{"compound": "PdMg3Y2Sb4", "space_group": "P-3m1", "method": "DFT-HSE06", "computed Eg^dir [eV]": 0.50}
{"compound": "cesium hexafluorotitanate", "space_group": "Fm-3m", "method": "PBE0", "average volume per atom [Å³ per atom]": 21.5, "experimental value": "Cs2TiF6 (P-3m1): volume = 18.59 Å³/atom (295 K, diffraction)"}
{"compound": "NiCsICl2", "space_group": "P4/mmm", "method": "r²SCAN+U+rVV10", "net magnetization [μ_B/atom]": 0.00}
{"compound": "VAlCoO4", "space_group": "Imma", "method": "DFT-r2SCAN", "average volume per atom [Å³ per atom]": 10.0}
{"compound": "CrPdKF6", "space_group": "R3", "method": "r²SCAN+U", "average volume per atom [Å³ per atom]": 14.9}
{"compound": "SnYLuI2", "space_group": "P2/m", "method": "DFT-r2SCAN", "volumetric mass density [g/cc]": 5.89, "energy relative to competing phases [meV per atom]": 9, "cohesive energy [eV per atom]": 4.08}
{"compound": "iron monoboride", "space_group": "Pm-3m", "method": "DFT-PBE", "net magnetization [μ_B/atom]": 0.00, "experimental value": "FeB (Pnma): saturation moment per atom = 0.56 μB (extrapolated to 0 K)"}
{"compound": "CrCdF6", "space_group": "R-3", "method": "G₀W₀@HSE06", "minimum spin-conserving direct band gap (HSE06+G0W0) [eV]": 5.00, "CBM exchange splitting (G0W0, HSE06 starting point) [eV]": 1.20, "G0W0 quasiparticle band gap with an HSE06 starting point [eV]": 4.92, "VBM spin splitting (G0W0, HSE06 starting point) [eV]": 1.45}
{"compound": "SmCsO2", "space_group": "P63/mmc", "method": "DFT-PBE", "volumetric mass density [g/cc]": 6.57, "energy relative to competing phases [meV per atom]": -30}
{"compound": "CoCuF6", "space_group": "C2/m", "method": "r²SCAN+U", "volumetric mass density [g/cc]": 4.05, "energy relative to competing phases [meV per atom]": 10}
{"compound": "ThSi2-type barium digermanide", "system": "compare: structure", "method": "DFT-PBE", "volume per atom (PBE) [Å³ per atom]": 28.72, "PBE formation energy [eV per atom]": -0.522, "experimental value": "volume = 27.76 Å³/atom (diffraction)"}
{"compound": "YNaCs2H6", "space_group": "Fm-3m", "method": "DFT-HSE06", "computed Eg^dir [eV]": 4.00}
{"compound": "PH2Cl3", "space_group": "P1", "method": "r²SCAN+D3", "net magnetization [μ_B/atom]": 0.00}
{"compound": "CrScF5", "space_group": "C2/c", "method": "r²SCAN+U+rVV10", "ΔEf [eV per atom]": -3.56}
{"compound": "Sm30O46", "space_group": "C2/m", "method": "DFT-r2SCAN", "remark": "4f levels left out", "computed VBM–CBM gap [eV]": 3.93}
{"compound": "InBaNaSb2", "space_group": "I-4m2", "method": "DFT-r2SCAN", "ΔEf [eV per atom]": -0.75}
{"compound": "RuPdF7", "space_group": "P21", "method": "r²SCAN+rVV10", "volumetric mass density [g/cc]": 4.59, "cohesive energy [eV per atom]": 3.67}
{"compound": "ThFeP", "space_group": "I41md", "method": "DFT-r2SCAN", "volumetric mass density [g/cc]": 9.37, "cohesive energy [eV per atom]": 5.54, "Fermi-level density of states [per eV per atom]": 0.462}
{"compound": "Zr2Cu2Pb", "space_group": "P4/mbm", "method": "DFT-r2SCAN", "average volume per atom [Å³ per atom]": 18.5}
{"compound": "Ti5Hg2O12", "space_group": "P-4", "method": "DFT-PBE", "volumetric mass density [g/cc]": 1.54, "energy relative to competing phases [meV per atom]": 70, "cohesive energy [eV per atom]": 5.79}
{"compound": "cobalt orthotitanate", "space_group": "R3m", "method": "r²SCAN+U+rVV10", "largest atom-resolved magnetic moment [μ_B]": 2.55, "volume magnetization μ0M [T]": 0.47, "E(lowest non-FM order) − E(FM) [meV per magnetic atom]": -20, "experimental value": "Co2TiO4 (alloy, Fd-3m): ordered moment = 2.11 μB (for Co, 1.6 K, neutron powder diffraction)"}
{"compound": "iron oxyhydroxide", "space_group": "P1", "method": "DFT-r2SCAN", "average volume per atom [Å³ per atom]": 9.1, "experimental value": "FeO(OH) (Cmc21): volume = 9.32 Å³/atom (diffraction)"}
{"compound": "Ti2EuKO6", "space_group": "Cm", "method": "DFT-r2SCAN", "net magnetization [μ_B/atom]": 0.60}
{"compound": "AlNaS2", "space_group": "R-3m", "method": "DFT-r2SCAN", "ion-clamped dielectric constant (r²SCAN)": 4.76}
{"compound": "CrNd2N3", "space_group": "Immm", "method": "DFT-r2SCAN", "remark": "4f levels left out", "computed VBM–CBM gap [eV]": 0.00}
{"compound": "NaCoO2", "space_group": "Fd-3m", "method": "DFT-HSE06", "computed Eg^dir [eV]": 4.23}
{"compound": "LuNaO2", "space_group": "I41/amd", "method": "DFT-HSE06", "computed Eg^dir [eV]": 5.72}
{"compound": "Ti2ZnCuO6", "space_group": "Pc", "method": "r²SCAN+U", "remark": "the magnetic order is undecided", "largest atom-resolved magnetic moment [μ_B]": 0.66, "volume magnetization μ0M [T]": 0.11, "E(lowest non-FM order) − E(FM) [meV per magnetic atom]": -0.1}
{"compound": "Ta3TiB2N2", "space_group": "Pmmn", "method": "DFT-r2SCAN", "ΔEf [eV per atom]": -1.18}
{"compound": "RbCoS2", "space_group": "I-42d", "method": "DFT-r2SCAN", "net magnetization [μ_B/atom]": 0.00}
{"compound": "Hf2CuBr", "space_group": "P4/nmm", "method": "DFT-PBE", "ΔEf [eV per atom]": -0.34}
{"compound": "Al2LiNa4P", "space_group": "P-6m2", "method": "LAK", "volumetric mass density [g/cc]": 1.76, "Fermi-level density of states [per eV per atom]": 0.074}